Calculated properties

Q: What does LC-ωPBE give for cubic SnZrRa2O6 (#225) (+1% biaxial strain parallel to (001))?
A: The calculated minimum vertical band gap is 11.06 eV.

Task: estimate the HSE result for rhombohedral ZnScInO4 (#160) (at the lattice parameters of InGaZnO4).
Answer: calculated minimum vertical band gap 3.806 eV

Task: estimate the HSE result for rhombohedral SnPb4Te5 (#166).
Answer: calculated minimum vertical band gap 0.978 eV
Experimentally, Pb0.8Sn0.2Te (alloy, Fm-3m) has a band gap of 0.21 eV (300 K, p-type, near-surface region, from extrapolation of capacitance curve, electrolyte capacitance-voltage).

Q: What does r2SCAN+SOC give for tetragonal Al2GaInSb4 (#111)?
A: The calculated minimum vertical band gap is 0.579 eV.

Task: estimate the r2SCAN-L result for monoclinic Sn3HgPb2Se6 (#12) (uniaxial [010] strain of -2%).
Answer: calculated minimum vertical band gap 0.575 eV

Q: What does WC give for cubic MgNaAs (#216)?
A: The calculated minimum vertical band gap is 0.939 eV.

Task: estimate the SCAN+rVV10 result for trigonal Ga5InP6 (#157) (at the lattice parameters of InGa5As6).
Answer: calculated minimum vertical band gap 1.014 eV

Task: estimate the HSE result for HfO2 (P42/nmc) (-1.2% biaxial strain in the (100) plane).
Answer: calculated minimum vertical band gap 6.403 eV, energy relative to the unstrained structure 3.480 meV/atom and average in-plane stress (tensile positive) -4.103 GPa
In experiments on unstrained HfO2 (monoclinic, P21/c), the smallest direct gap is 5.61 eV (powder, 300 K, diffuse reflectance).

Task: estimate the r2SCAN0 result for orthorhombic PdCs2O2 (#36).
Answer: calculated minimum vertical band gap 3.531 eV

Q: What does LDA give for orthorhombic Ga2SSe2 (#44) ((001) plane strained biaxially by +2%, remaining dimensions unchanged)?
A: The calculated minimum vertical band gap is 1.121 eV.

Task: estimate the TASK result for monoclinic Cs2HSeI (#11).
Answer: calculated minimum vertical band gap 5.488 eV

Q: What does GGA-PBEsol give for trigonal Sr2BaS3 (#164)?
A: The calculated minimum vertical band gap is 2.447 eV.

Q: What does HSE give for Be2STe (I-42d) (+2.4% biaxial strain in the (001) plane)?
A: The calculated minimum vertical band gap is 2.750 eV.

Task: estimate the GGA-PBEsol result for tetragonal CdAl2O4 (cadmium aluminate) (#111).
Answer: calculated minimum vertical band gap 2.461 eV

Q: What does r²SCAN give for rhombohedral Cu3K3P2 (#166)?
A: The calculated minimum vertical band gap is 1.547 eV.

Q: What does DD-RSH-CAM give for rhombohedral boron nitride ((0001) plane strained biaxially by +2%, remaining dimensions unchanged)?
A: The calculated minimum vertical band gap is 7.103 eV.
Experimentally, BN (hexagonal (layered), P63/mmc) has a smallest direct gap of 6.42 eV (film, 300 K, photocurrent excitation spectroscopy).

Q: What does HSE give for trigonal TlSbTeO6 (#149)?
A: The calculated minimum vertical band gap is 3.118 eV.

Task: estimate the DD-RSH-CAM result for rhombohedral Sn2LiAgBr6 (#146).
Answer: calculated minimum vertical band gap 4.454 eV

Q: What does HSE give for monoclinic Co3KCs2Se6 (#12) (+2.4% biaxial strain parallel to (100))?
A: The calculated minimum vertical band gap is 1.673 eV, the energy relative to the unstrained structure is 7.174 meV/atom and the average in-plane stress (tensile positive) is 1.997 GPa.

Q: What does HSE give for orthorhombic Ge2ZrTiO8 (#44)?
A: The calculated minimum vertical band gap is 3.443 eV.

Q: What does r2SCAN+D3(BJ) give for trigonal Zn2CdMgTe4 (#156)?
A: The calculated minimum vertical band gap is 1.465 eV.

Q: What does TASK give for CaF2 (P-62m)?
A: The calculated minimum vertical band gap is 9.445 eV.
As measured, CaF2 (Fm-3m) has a smallest direct gap of 12.1 eV (far-UV reflectance).

Q: What does HISS+SOC give for K2In2SiGe3O12 (P1)?
A: The calculated minimum vertical band gap is 5.769 eV.

Task: estimate the HSE result for orthorhombic Ta2O5 (tantalum(V) oxide) (#59) (at 10 GPa).
Answer: calculated minimum vertical band gap 4.273 eV
Measurements on Ta2O5 (Amm2) at ambient pressure find a band gap of 4.0 eV (powder, diffuse reflectance).